When MgZn4CdO6 (space group C2) is calculated with GGA-PBE, the volume is 13.2 Å³ per atom.
When Cu (space group Fm-3m) is calculated with r²SCAN, the volume is 11.5 Å³ per atom. In experiments on it, the volume is 11.79 Å³/atom (293 K, diffraction).
When GaInPSb (space group R3m, rhombohedral) is calculated with PET-OMAD-S (machine-learned potential), the volume is 26.9 Å³ per atom.
When MoNTi (space group I-4m2, tetragonal) is calculated with GGA-PBE, the volume is 12.1 Å³ per atom.
When AsBiGaIn (space group R3m, rhombohedral) is calculated with r2SCAN+D3(BJ)-ATM, the volume is 29.8 Å³ per atom.
We ran MACE-MPA-0 (machine-learned potential) on Mo (molybdenum) and found that its volume is 15.6 Å³ per atom. When it is measured, the volume is 15.59 Å³/atom (diffraction).
When ordered TiGe0.5Si1.5 (space group C2, monoclinic) is calculated with r²SCAN, the volume is 14.4 Å³ per atom.
We ran GGA-PBE on CoPW (space group Pnma, orthorhombic) and found that its volume is 12.2 Å³ per atom.
We ran rVV10 on SnGe3 (space group P-4m2) and found that its volume is 27.5 Å³ per atom.
When BaS2Sn (space group P21/c, monoclinic) is calculated with r²SCAN, the volume is 29.6 Å³ per atom. In the lab, BaS2Sn (P21/c) shows a volume of 28.57 Å³/atom (diffraction).
When AlN (aluminium nitride) is calculated with PBE+D3(BJ), the volume is 10.4 Å³ per atom. When it is measured, the volume is 10.43 Å³/atom (diffraction).
We ran GGA-PBE on GaInO6Sc2 (space group Cm, monoclinic) and found that its volume is 13.1 Å³ per atom.
When C2InV (space group P63mc, hexagonal) is calculated with PET-OMat-S (machine-learned potential), the volume is 14.1 Å³ per atom.
We ran GGA-PBEsol on Bi3Pd2Pt (space group R-3c, rhombohedral) and found that its volume is 22.3 Å³ per atom.
When ordered Al0.4Sc0.6N (space group Immm, orthorhombic) is calculated with PET-OMat-S+D3(BJ) (machine-learned potential), the volume is 10.1 Å³ per atom.
We ran PET-OMat-S (machine-learned potential) on CSi3 (space group R3m, rhombohedral) and found that its volume is 14.9 Å³ per atom.
When CoSe4V2 (space group C2/m, monoclinic) is calculated with SevenNet-l3i5 (machine-learned potential), the volume is 17.0 Å³ per atom.
We ran SevenNet-0 (machine-learned potential) on gamma-germanium(IV) nitride and found that its volume is 10.3 Å³ per atom.
We ran Stillinger-Weber (force field) on HgSeTeZn (space group R3m, rhombohedral) and found that its volume is 28.2 Å³ per atom.
When Ba2OPbSr (space group P4/mmm, tetragonal) is calculated with MACE-MPA-0 (machine-learned potential), the volume is 32.1 Å³ per atom.
We ran optB88-vdW on PdIn2 (space group I4/mmm) and found that its volume is 20.9 Å³ per atom.
We ran LDA on Sb2SeTe2 (space group R3m) and found that its volume is 28.7 Å³ per atom. Experimentally, Sb2SeTe2 (R-3m) has a volume of 30.32 Å³/atom (302 K, diffraction).
We ran GGA-PBE on GeO8SiZr2 (space group I-4, tetragonal) and found that its volume is 10.5 Å³ per atom.
When As2BGa (space group P3m1, trigonal) is calculated with GGA-PBE, the volume is 18.7 Å³ per atom.
We ran rigid-ion Morse (force field) on GeO8SiSn2 (space group Immm, orthorhombic) and found that its volume is 10.4 Å³ per atom.
We ran PET-MAD-S 1.6 (machine-learned potential) on AsGa2N (space group R3m, rhombohedral) and found that its volume is 16.7 Å³ per atom.
We ran LDA on CoNiSi2 (space group Pmn21, orthorhombic) and found that its volume is 11.4 Å³ per atom.
When AgF2Li (space group R-3m, rhombohedral) is calculated with PET-MAD-S 1.6 (machine-learned potential), the volume is 12.0 Å³ per atom.
We ran GGA-PBEsol on pyrite-type palladium diarsenide and found that its volume is 18.0 Å³ per atom. As measured, PdAs2 (Pa-3) has a volume of 17.87 Å³/atom (diffraction).
When NiPdSi (space group Amm2, orthorhombic) is calculated with GGA-PBEsol, the volume is 12.5 Å³ per atom.
When ScInN2 (space group P4/mmm) is calculated with CHGNet 0.3.0 (machine-learned potential), the volume is 12.2 Å³ per atom.
When α-Bi2O3 (space group P21/c) is calculated with MACE-MPA-0 (machine-learned potential), the volume is 17.2 Å³ per atom. Experimentally, it has a volume of 16.47 Å³/atom (diffraction).